Calculated properties

DFT-LDA run on SiO2 (C2221) finished: lattice constant a = 4.912 Å, lattice constant b = 8.848 Å, lattice constant c = 8.141 Å [experiment: a = 5.034, b = 8.755, c = 8.212 Å (diffraction, on the paper's own axes)]
r²SCAN run on L12 HfRh3 finished: lattice constant a = 3.916 Å [experiment: a = 3.912 Å (Cu3Au type)]
GGA-PBEsol run on MgScGe2 (Amm2), substitutional Na on the Sc site, with 14.3% sodium finished: lattice constant a = 3.770 Å, lattice constant b = 4.083 Å, lattice constant c = 9.967 Å, mean distance from the doped site to its 7 nearest neighbours = 2.949 Å, change in volume per atom = 1.609 %
GGA-PBEsol run on PdCoNi (P3m1) finished: lattice constant a = 2.594 Å, lattice constant c = 6.201 Å, density = 10.30 g/cm³, mean distance to the nearest neighbour = 2.471 Å, mean distance from Pd to its 12 nearest neighbours = 2.610 Å
r2SCAN+D3(BJ) run on TaMoS3Se (P3m1) finished: lattice constant a = 3.281 Å, lattice constant c = 12.41 Å
r²SCAN run on Pb5Sn2S4Se3 (Imm2) finished: lattice constant a = 4.241 Å, lattice constant b = 6.027 Å, lattice constant c = 30.09 Å
GGA-PBEsol run on NiAl2 (P-3m1) finished: lattice constant a = 2.778 Å, lattice constant c = 6.049 Å, density = 4.626 g/cm³, mean distance to the nearest neighbour = 2.455 Å, shortest distance between two atoms = 2.455 Å
GGA-PBEsol run on KLuS2 (C2/m), at a (10-10) biaxial strain of -1.5% finished: lattice constant a = 6.830 Å, lattice constant b = 3.850 Å, lattice constant c = 7.465 Å
r²SCAN run on HfTa2Nb3N6 (Pm) finished: lattice constant a = 2.992 Å, lattice constant b = 5.569 Å, lattice constant c = 7.904 Å
GGA-PBEsol run on SiC (Cmc21), at a (11-20) biaxial strain of +2% finished: lattice constant a = 3.068 Å, lattice constant b = 5.441 Å, lattice constant c = 10.28 Å
PBE+D3(BJ) run on InGaSSe (P3m1) finished: lattice constant a = 3.816 Å, lattice constant c = 32.22 Å
GGA-PBE run on δ-WN finished: lattice constant a = 2.871 Å, lattice constant c = 2.907 Å, density = 15.83 g/cm³, mean distance to the nearest neighbour = 2.205 Å, shortest distance between two atoms = 2.205 Å [experiment: a = 2.9 Å (hP2), density 15940 kg/m³ (hexagonal)]
GGA-PBEsol run on Li2TaNbO6 (R3), substitutional Zr on the Ta site, substituted fraction x = 1/4 finished: lattice constant a = 5.153 Å, lattice constant c = 13.88 Å, mean distance from the doped site to its 6 nearest neighbours = 2.081 Å, change in volume per atom = 1.199 %
GGA-PBE run on Pb3SSeTe (P3m1), P substituting for Te, 1 in 4 finished: lattice constant a = 4.374 Å, lattice constant c = 10.83 Å, mean distance from the doped site to its 6 nearest neighbours = 3.011 Å, change in volume per atom = -2.565 %
r²SCAN run on MoAl5 (P6322), substitutional Ga on the Al site (site 2 of 3), substituted fraction x = 1/30 finished: lattice constant a = 4.873 Å, lattice constant c = 8.820 Å, mean distance from the doped site to its 12 nearest neighbours = 2.783 Å, change in volume per atom = 0.077 %
r²SCAN run on Ge2Si3 (Cm) finished: lattice constant a = 12.96 Å, lattice constant b = 3.907 Å, lattice constant c = 9.563 Å
PBE+D3(BJ) run on NbWS3Se (C2/m) finished: lattice constant a = 24.92 Å, lattice constant b = 3.258 Å, lattice constant c = 5.646 Å, density = 6.710 g/cm³, mean distance to the nearest neighbour = 2.441 Å, β of the conventional cell = 102.7 °
GGA-PBEsol run on AlSb (Cmc21), at a (11-20) biaxial strain of +0.5% finished: lattice constant a = 4.334 Å, lattice constant b = 7.570 Å, lattice constant c = 7.196 Å
GGA-PBE run on 4H-Ag finished: lattice constant a = 2.917 Å, lattice constant c = 9.665 Å, density = 10.06 g/cm³, mean distance to the nearest neighbour = 2.917 Å, shortest distance between two atoms = 2.917 Å [experiment: a = 2.886, c = 10 Å (diffraction); Ag (Fm-3m): density 10.5 g/cm³ (pure)]
r²SCAN run on SnGe2N4 (P21/m) finished: lattice constant a = 8.271 Å, lattice constant b = 3.191 Å, lattice constant c = 8.346 Å
GGA-PBE run on SnF2 (P41212), substitutional In on the Sn site, substituted fraction x = 1/8 finished: lattice constant a = 5.247 Å, lattice constant c = 8.315 Å, mean distance from the doped site to its 4 nearest neighbours = 2.225 Å, change in volume per atom = -1.658 %
GGA-PBE run on Zr3Ti4PdSi8 (Pm), Sc substituting for Ti (site 1 of 4), 12.5% Sc finished: lattice constant a = 8.531 Å, lattice constant b = 3.707 Å, lattice constant c = 8.596 Å, mean distance from the doped site to its 7 nearest neighbours = 2.732 Å, change in volume per atom = 1.095 %
GGA-PBE run on Ga2PSb (P3m1), Si substituting for Sb, 1 in 9 finished: lattice constant a = 4.090 Å, lattice constant c = 6.832 Å, mean distance from the doped site to its 4 nearest neighbours = 2.403 Å, change in volume per atom = -2.040 %
r²SCAN run on Sn5Si7 (Cm), substitutional As on the Si site (site 2 of 7), with 4.76% arsenic finished: lattice constant a = 18.09 Å, lattice constant b = 4.204 Å, lattice constant c = 8.373 Å, mean distance from the doped site to its 4 nearest neighbours = 2.681 Å, change in volume per atom = 0.376 %